Calculations on monoclinic BST50 (BaSrTi<sub>2</sub>O<sub>6</sub>) (Pm, No. 6) with GGA-PBE yield a formation energy from the elements of -3.12 eV/atom. Calculations on cubic indium monotelluride (InTe) (Fm-3m, No. 225) ((001) plane strained biaxially by -3.6%, remaining dimensions unchanged) with GGA-PBEsol yield a D(E) averaged from about 0.2 eV below to about 0.2 eV above E<sub>F</sub> of 0.400 states/eV per atom, an average Fermi velocity of 10.79 10⁵ m/s, a total energy per atom referenced to zero strain of 32.47 meV/atom and an average in-plane normal stress (+ tensile, − compressive) of -5.523 GPa. With SevenNet-0+D3(BJ) (machine-learned potential), we obtain for Hf2ZrSnO8 (I-42m) a formation energy from the elements of -3.08 eV/atom. Calculations on hexagonal barium disilicide (BaSi<sub>2</sub>) (P6/mmm, No. 191) (under an applied pressure of 1.5 GPa) with SevenNet-0 (machine-learned potential) yield an average volume per atom of 24.9 Å³ per atom. Experiment gives BaSi2 (P6/mmm) at ambient pressure a volume of 26.87 Å³/atom (diffraction). With GGA-PBEsol, we obtain for rhombohedral potassium niobium oxide (R3m, No. 160) a direction-averaged optical dielectric constant of 5.575. In the lab, KNbO3 (Amm2) shows an electronic permittivity of 4.5 (single crystal, at 1060 nm, square of refractive index at 1.06 um). With PET-OMat-S (machine-learned potential), we obtain for CsCl-type CaTl (Pm-3m, No. 221) ([001], [110] shear strain component = +2.25%) (remark: without LO-TO splitting) a highest optical phonon frequency at Γ of 125 cm^-1. With GGA-PBE, we obtain for tetragonal BaSrZr<sub>2</sub>O<sub>6</sub> (P4/mmm, No. 123) a calculated direct gap E<sub>g</sub>,dir of 3.481 eV. With GLLB-SC, we obtain for tetragonal LiBaGaP<sub>2</sub> (I-4m2, No. 119) (+2% strain along [001], no Poisson relaxation) a hole effective mass (harmonic mean over directions) of 0.385 m_e. Calculations on BaCl2 (P-62m) (-1.5% uniaxial strain along [11-20]) with SevenNet-l3i5+D3(BJ) (machine-learned potential) yield a wavenumber of the lowest-lying optical phonon at the Brillouin zone centre (negative if imaginary) of 37.40 cm^-1. Calculations on orthorhombic W<sub>3</sub>MoSe<sub>4</sub>Te<sub>4</sub> (Pmm2, No. 25) with PBE+D3(BJ) yield a distance from W to its farthest first-shell neighbor of 2.715 Å. With optB88-vdW, we obtain for TiTaWN3 (Pm) a D(E) averaged from about 0.4 eV below to about 0.4 eV above E<sub>F</sub> of 0.215 states/eV per atom. Calculations on rhombohedral Ga<sub>2</sub>PSb (R3m, No. 160) ((0001) plane strained biaxially by -3%, remaining dimensions unchanged) with PET-MAD-S 1.6 (machine-learned potential) yield a total energy per atom referenced to zero strain of 20.93 meV/atom and an average in-plane normal stress (+ tensile, − compressive) of -4.916 GPa. With GGA-PBEsol, we obtain for a freestanding sheet of Sb<sub>2</sub>SeTe<sub>2</sub> a cell parameter a of 4.153 Å, an average nearest-neighbor distance ⟨d<sub>NN</sub>⟩ of 2.935 Å, a thickness between the outermost atoms of 7.227 Å, a smallest first-neighbour distance of antimony of 2.803 Å and a distance from Sb to its farthest first-shell neighbor of 3.131 Å. With PET-OMat-S (machine-learned potential), we obtain for orthorhombic InGaAlN<sub>3</sub> (Imm2, No. 44) (ε<sub>biax</sub> = +1.2% in the (001) plane) a total energy per atom referenced to zero strain of 2.372 meV/atom and an average in-plane normal stress (+ tensile, − compressive) of 2.444 GPa. With PBE+U, we obtain for orthorhombic Mn<sub>7</sub>Fe<sub>4</sub>CuO<sub>16</sub> (C222, No. 21) an average volume per atom of 11.4 Å³ per atom. With GGA-PBE, we obtain for monoclinic Hf<sub>2</sub>TiMoSi<sub>4</sub> (Pm, No. 6) a formation energy from the elements of -0.61 eV/atom. With HSE, we obtain for anatase titania a calculated E<sub>g</sub> of 3.64 eV. As measured, it has a band gap of 3.2 eV (anatase, bulk). With MACE-MPA-0 (machine-learned potential), we obtain for NbAl12 (Im-3) a bulk modulus B of 87 GPa. With r²SCAN, we obtain for Ag3Zn3Ge2 (Pmm2) a D(E) averaged from about 0.2 eV below to about 0.2 eV above E<sub>F</sub> of 0.299 states/eV per atom. With GGA-PBE, we obtain for In2SbAs (Ima2) (remark: doubtful: it includes the strain energy of another functional's geometry) an E − E(P-4m2 ordering) of 1.561 meV/atom. With r²SCAN, we obtain for a freestanding sheet of tungsten disulphide (WS<sub>2</sub>) an EA of 4.03 eV. Calculations on RuCo3PtSi10 (Imm2) with GGA-PBEsol yield a calculated E<sub>g</sub> of 0.00 eV. Calculations on Ag3Cu3Sn2 (Amm2) (-2% biaxial strain in the (010) plane) with GGA-PBE yield a D(E) averaged from about 0.2 eV below to about 0.2 eV above E<sub>F</sub> of 0.294 states/eV per atom and an average in-plane normal stress (+ tensile, − compressive) of -1.887 GPa. With GGA-PBEsol, we obtain for rhombohedral iron sesquioxide (Fe<sub>2</sub>O<sub>3</sub>) (R-3c, No. 167) (ε<sub>biax</sub> = -1.5% in the (0001) plane) a relative change in the (0001) interplanar spacing of 1.841 %. Calculations on cubic SrZrO3 (Pm-3m) (at 5 GPa) with GGA-PBE yield an average volume per atom of 14.1 Å³ per atom. As measured, SrZrO3 (Pnma) at ambient pressure has a volume of 13.79 Å³/atom (diffraction). With SevenNet-0 (machine-learned potential), we obtain for rhombohedral HfTa<sub>2</sub>Nb<sub>2</sub>C<sub>5</sub> (R3m, No. 160) a C<sub>44</sub> of 179.0 GPa, an isotropic Poisson ratio (VRH) of 0.301, a longitudinal wave velocity of the polycrystalline aggregate of 6.464 km s⁻¹, a v<sub>t</sub> (polycrystal) of 3.452 km s⁻¹ and a θ<sub>D</sub>^el of 507.6 K. Calculations on Hf2CrN3 (I4/mmm) with PET-OMat-S (machine-learned potential) yield a formation energy from the elements of -1.37 eV/atom. Calculations on trigonal Cu<sub>2</sub>FeSSe<sub>2</sub> (P3m1, No. 156) with GGA-PBEsol yield a formation energy from the elements of -0.13 eV/atom. With GGA-PBEsol, we obtain for tetragonal NaCuS (P4/nmm, No. 129) a CBM effective mass of 0.11 m_e. Calculations on cotunnite-type calcium fluoride (under an applied pressure of 2.5 GPa) with PBEsol+D3(BJ) yield a relative enthalpy ΔH (vs. fluorite phase) of 5.810 meV/atom. Calculations on tetragonal tungsten disilicide (I4/mmm, No. 139) (uniaxially strained by -1% along [001]) with GGA-PBEsol yield a strain averaged over the two transverse directions of 0.179 %. With HSE06@PBE, we obtain for orthorhombic Ga<sub>2</sub>PAs (Pmn2<sub>1</sub>, No. 31) (ε<sub>biax</sub> = +2% in the (001) plane) a calculated direct gap E<sub>g</sub>,dir of 1.598 eV. Measurements on GaP0.5As0.5 (alloy, F-43m) find a smallest direct gap of 2.04 eV (polycrystal, 1e+17 carriers per cm³, 300 K, electroreflectance).